Simulation summary

Task: estimate the r2SCAN meta-GGA result for ScZnAl (space group P63/mmc).
Answer: unscreened free-carrier plasma energy ħω_p 5.15 eV, minimum Drude plasma frequency over polarization directions 4.81 eV, lowest plasmon energy 14.50 eV, negative of the ratio of the real to the imaginary part of the permittivity at 633 nm 0.07, fraction of incident sunlight absorbed by an opaque specimen 45 % and daylight transmission at 10 nm thickness 35 %

Task: estimate the r2SCAN meta-GGA result for Fe3PtN (space group Pm-3m).
Answer: unscreened free-carrier plasma energy ħω_p 3.98 eV, lowest plasmon energy 9.62 eV, fraction of incident sunlight absorbed by an opaque specimen 46 %, daylight transmission at 10 nm thickness 24 % and mean ε2 over 800–2500 nm (interband only, no Drude term) 29

Task: estimate the r2SCAN meta-GGA result for V4Re (space group R-3m).
Answer: unscreened free-carrier plasma energy ħω_p 5.62 eV, minimum Drude plasma frequency over polarization directions 5.32 eV, lowest plasmon energy 10.76 eV, fraction of incident sunlight absorbed by an opaque specimen 37 %, daylight transmission at 10 nm thickness 17 % and width of the hyperbolic frequency range 0.00 eV

Q: What does r2SCAN meta-GGA give for Cu12ZnAl3 (space group P4/mmm)?
A: The unscreened free-carrier plasma energy ħω_p is 8.34 eV, the minimum Drude plasma frequency over polarization directions is 8.07 eV, the lowest plasmon energy is 13.20 eV, the negative of the ratio of the real to the imaginary part of the permittivity at 633 nm is 4.7, the fraction of incident sunlight absorbed by an opaque specimen is 20 % and the daylight transmission at 10 nm thickness is 56 %.

Q: What does r2SCAN meta-GGA give for TiNb4Rh5 (space group P4/mmm)?
A: The unscreened free-carrier plasma energy ħω_p is 6.02 eV, the minimum Drude plasma frequency over polarization directions is 5.40 eV, the lowest plasmon energy is 9.80 eV, the negative of the ratio of the real to the imaginary part of the permittivity at 633 nm is 0.03, the fraction of incident sunlight absorbed by an opaque specimen is 35 % and the daylight transmission at 10 nm thickness is 14 %.

Q: What does r2SCAN meta-GGA give for WMo (space group Imma)?
A: The unscreened free-carrier plasma energy ħω_p is 7.69 eV, the minimum Drude plasma frequency over polarization directions is 7.57 eV, the lowest plasmon energy is 10.77 eV, the fraction of incident sunlight absorbed by an opaque specimen is 36 %, the daylight transmission at 10 nm thickness is 16 % and the width of the hyperbolic frequency range is 0.00 eV.

Task: estimate the r2SCAN meta-GGA result for Pd2AsO6 (space group P42/mnm).
Answer: unscreened free-carrier plasma energy ħω_p 2.50 eV, minimum Drude plasma frequency over polarization directions 1.71 eV, fraction of incident sunlight absorbed by an opaque specimen 63 %, daylight transmission at 10 nm thickness 56 %, width of the hyperbolic frequency range 0.05 eV and mean ε2 over 800–2500 nm (interband only, no Drude term) 14

Q: What does r2SCAN meta-GGA give for Mg5Pt3 (space group C2/m)?
A: The unscreened free-carrier plasma energy ħω_p is 4.60 eV, the minimum Drude plasma frequency over polarization directions is 4.42 eV, the lowest plasmon energy is 8.93 eV, the negative of the ratio of the real to the imaginary part of the permittivity at 633 nm is 0.90, the fraction of incident sunlight absorbed by an opaque specimen is 30 % and the daylight transmission at 10 nm thickness is 35 %.

Q: What does r2SCAN meta-GGA give for Ca4Cu2Al3 (space group C2/m)?
A: The unscreened free-carrier plasma energy ħω_p is 3.45 eV, the minimum Drude plasma frequency over polarization directions is 2.87 eV, the lowest plasmon energy is 11.38 eV, the negative of the ratio of the real to the imaginary part of the permittivity at 633 nm is 0.71, the fraction of incident sunlight absorbed by an opaque specimen is 36 % and the daylight transmission at 10 nm thickness is 36 %.

Task: estimate the r2SCAN meta-GGA result for Ba2PdAu3 (space group Pmm2).
Answer: unscreened free-carrier plasma energy ħω_p 3.46 eV, minimum Drude plasma frequency over polarization directions 2.87 eV, lowest plasmon energy 7.67 eV, fraction of incident sunlight absorbed by an opaque specimen 56 %, daylight transmission at 10 nm thickness 41 % and width of the hyperbolic frequency range 0.00 eV

Task: estimate the r2SCAN meta-GGA result for Sc3IrCu (space group Cmcm).
Answer: unscreened free-carrier plasma energy ħω_p 3.50 eV, minimum Drude plasma frequency over polarization directions 3.02 eV, lowest plasmon energy 13.10 eV, negative of the ratio of the real to the imaginary part of the permittivity at 633 nm 0.26, fraction of incident sunlight absorbed by an opaque specimen 45 % and daylight transmission at 10 nm thickness 42 %

Task: estimate the r2SCAN meta-GGA result for Sc3Rh (space group Immm).
Answer: unscreened free-carrier plasma energy ħω_p 4.03 eV, minimum Drude plasma frequency over polarization directions 3.61 eV, lowest plasmon energy 13.11 eV, negative of the ratio of the real to the imaginary part of the permittivity at 633 nm 0.07, fraction of incident sunlight absorbed by an opaque specimen 45 % and daylight transmission at 10 nm thickness 32 %

Task: estimate the r2SCAN meta-GGA result for Zr4GeSb (space group P4/mcc).
Answer: unscreened free-carrier plasma energy ħω_p 3.26 eV, minimum Drude plasma frequency over polarization directions 1.95 eV, lowest plasmon energy 16.90 eV, fraction of incident sunlight absorbed by an opaque specimen 45 %, daylight transmission at 10 nm thickness 25 % and width of the hyperbolic frequency range 0.00 eV

Task: estimate the r2SCAN meta-GGA result for Mg2Ir3Ga2 (space group R-3m).
Answer: unscreened free-carrier plasma energy ħω_p 4.70 eV, minimum Drude plasma frequency over polarization directions 3.86 eV, lowest plasmon energy 17.42 eV, negative of the ratio of the real to the imaginary part of the permittivity at 633 nm 0.49, fraction of incident sunlight absorbed by an opaque specimen 36 % and daylight transmission at 10 nm thickness 28 %

Task: estimate the r2SCAN meta-GGA result for TiIrPtZn (space group I-4m2).
Answer: unscreened free-carrier plasma energy ħω_p 5.25 eV, minimum Drude plasma frequency over polarization directions 2.91 eV, lowest plasmon energy 13.66 eV, fraction of incident sunlight absorbed by an opaque specimen 43 %, daylight transmission at 10 nm thickness 15 % and width of the hyperbolic frequency range 0.84 eV

Task: estimate the r2SCAN meta-GGA result for CaNiIrGa2 (space group I-4m2).
Answer: unscreened free-carrier plasma energy ħω_p 4.51 eV, minimum Drude plasma frequency over polarization directions 4.27 eV, lowest plasmon energy 13.94 eV, negative of the ratio of the real to the imaginary part of the permittivity at 633 nm 0.19, fraction of incident sunlight absorbed by an opaque specimen 41 % and daylight transmission at 10 nm thickness 27 %

Task: estimate the r2SCAN meta-GGA result for Y2Ir3CuGe4 (space group P-4m2).
Answer: unscreened free-carrier plasma energy ħω_p 4.22 eV, minimum Drude plasma frequency over polarization directions 2.36 eV, lowest plasmon energy 18.37 eV, negative of the ratio of the real to the imaginary part of the permittivity at 633 nm 0.57, fraction of incident sunlight absorbed by an opaque specimen 40 % and daylight transmission at 10 nm thickness 41 %

Task: estimate the r2SCAN meta-GGA result for V2WIr5 (space group Pbam).
Answer: unscreened free-carrier plasma energy ħω_p 4.50 eV, minimum Drude plasma frequency over polarization directions 3.85 eV, negative of the ratio of the real to the imaginary part of the permittivity at 633 nm 0.11, fraction of incident sunlight absorbed by an opaque specimen 32 %, daylight transmission at 10 nm thickness 11 % and width of the hyperbolic frequency range 0.00 eV

Task: estimate the r2SCAN meta-GGA result for MgHfAu4 (space group C2/m).
Answer: unscreened free-carrier plasma energy ħω_p 4.61 eV, minimum Drude plasma frequency over polarization directions 3.60 eV, lowest plasmon energy 10.75 eV, fraction of incident sunlight absorbed by an opaque specimen 47 %, daylight transmission at 10 nm thickness 26 % and width of the hyperbolic frequency range 0.00 eV

Task: estimate the r2SCAN meta-GGA result for Zn2Ga2Al3 (space group C2/m).
Answer: unscreened free-carrier plasma energy ħω_p 10.74 eV, minimum Drude plasma frequency over polarization directions 10.29 eV, lowest plasmon energy 14.61 eV, negative of the ratio of the real to the imaginary part of the permittivity at 633 nm 1.7, fraction of incident sunlight absorbed by an opaque specimen 10 % and daylight transmission at 10 nm thickness 8 %

Task: estimate the r2SCAN meta-GGA result for Ti2VPdN (space group P4/mmm).
Answer: unscreened free-carrier plasma energy ħω_p 2.75 eV, minimum Drude plasma frequency over polarization directions 1.62 eV, lowest plasmon energy 13.24 eV, fraction of incident sunlight absorbed by an opaque specimen 44 %, daylight transmission at 10 nm thickness 18 % and width of the hyperbolic frequency range 0.00 eV

Task: estimate the r2SCAN meta-GGA result for Ca7Rh20B14 (space group Fmmm).
Answer: unscreened free-carrier plasma energy ħω_p 2.89 eV, minimum Drude plasma frequency over polarization directions 2.62 eV, lowest plasmon energy 12.28 eV, fraction of incident sunlight absorbed by an opaque specimen 48 %, daylight transmission at 10 nm thickness 29 % and width of the hyperbolic frequency range 0.00 eV

Q: What does r2SCAN meta-GGA give for Pd6Cu5Se (space group Immm)?
A: The unscreened free-carrier plasma energy ħω_p is 3.20 eV, the minimum Drude plasma frequency over polarization directions is 2.91 eV, the negative of the ratio of the real to the imaginary part of the permittivity at 633 nm is 0.38, the fraction of incident sunlight absorbed by an opaque specimen is 37 %, the daylight transmission at 10 nm thickness is 25 % and the width of the hyperbolic frequency range is 0.00 eV.

Task: estimate the r2SCAN meta-GGA result for MoCr4Ru (space group F-43m).
Answer: unscreened free-carrier plasma energy ħω_p 3.75 eV, lowest plasmon energy 10.91 eV, negative of the ratio of the real to the imaginary part of the permittivity at 633 nm 0.26, fraction of incident sunlight absorbed by an opaque specimen 33 %, daylight transmission at 10 nm thickness 11 % and mean ε2 over 800–2500 nm (interband only, no Drude term) 67

Q: What does r2SCAN meta-GGA give for Mg2TiTaN4 (space group P2/m)?
A: The unscreened free-carrier plasma energy ħω_p is 4.17 eV, the minimum Drude plasma frequency over polarization directions is 2.90 eV, the lowest plasmon energy is 1.58 eV, the width of the transparent window on the high-energy side of the plasmon is 0.69 eV, the fraction of incident sunlight absorbed by an opaque specimen is 61 % and the daylight transmission at 10 nm thickness is 79 %.

Q: What does r2SCAN meta-GGA give for BaLa2Ni4Ga2 (space group C2/m)?
A: The unscreened free-carrier plasma energy ħω_p is 2.93 eV, the minimum Drude plasma frequency over polarization directions is 2.22 eV, the lowest plasmon energy is 11.68 eV, the negative of the ratio of the real to the imaginary part of the permittivity at 633 nm is 0.05, the fraction of incident sunlight absorbed by an opaque specimen is 43 % and the daylight transmission at 10 nm thickness is 26 %.

Task: estimate the r2SCAN meta-GGA result for LaAlSi (space group P-6m2).
Answer: unscreened free-carrier plasma energy ħω_p 2.38 eV, minimum Drude plasma frequency over polarization directions 2.24 eV, lowest plasmon energy 13.89 eV, negative of the ratio of the real to the imaginary part of the permittivity at 633 nm 0.25, fraction of incident sunlight absorbed by an opaque specimen 45 % and daylight transmission at 10 nm thickness 38 %
In experiments on LaAlSi (I41md), the plasma energy is 1.49 eV (single crystal, 295 K, infrared reflectivity).

Task: estimate the r2SCAN meta-GGA result for YSc2Se3 (space group Immm).
Answer: unscreened free-carrier plasma energy ħω_p 4.95 eV, minimum Drude plasma frequency over polarization directions 3.81 eV, lowest plasmon energy 18.25 eV, negative of the ratio of the real to the imaginary part of the permittivity at 633 nm 1.2, fraction of incident sunlight absorbed by an opaque specimen 38 % and daylight transmission at 10 nm thickness 74 %

Task: estimate the r2SCAN meta-GGA result for PdCu5Si2 (space group Immm).
Answer: unscreened free-carrier plasma energy ħω_p 6.20 eV, minimum Drude plasma frequency over polarization directions 5.65 eV, lowest plasmon energy 17.20 eV, negative of the ratio of the real to the imaginary part of the permittivity at 633 nm 0.63, fraction of incident sunlight absorbed by an opaque specimen 35 % and daylight transmission at 10 nm thickness 34 %

Q: What does r2SCAN meta-GGA give for Ca5ZnPb3 (space group P63/mcm)?
A: The unscreened free-carrier plasma energy ħω_p is 2.66 eV, the minimum Drude plasma frequency over polarization directions is 1.86 eV, the lowest plasmon energy is 7.67 eV, the negative of the ratio of the real to the imaginary part of the permittivity at 633 nm is 0.03, the fraction of incident sunlight absorbed by an opaque specimen is 46 % and the daylight transmission at 10 nm thickness is 27 %.

Task: estimate the r2SCAN meta-GGA result for Ni2InSn2 (space group Pmmn).
Answer: unscreened free-carrier plasma energy ħω_p 4.80 eV, minimum Drude plasma frequency over polarization directions 3.50 eV, lowest plasmon energy 13.82 eV, negative of the ratio of the real to the imaginary part of the permittivity at 633 nm 0.33, fraction of incident sunlight absorbed by an opaque specimen 38 % and daylight transmission at 10 nm thickness 24 %

Task: estimate the r2SCAN meta-GGA result for La5Ru2Au (space group I4/mcm).
Answer: unscreened free-carrier plasma energy ħω_p 2.54 eV, minimum Drude plasma frequency over polarization directions 2.41 eV, lowest plasmon energy 10.83 eV, negative of the ratio of the real to the imaginary part of the permittivity at 633 nm 0.31, fraction of incident sunlight absorbed by an opaque specimen 37 % and daylight transmission at 10 nm thickness 21 %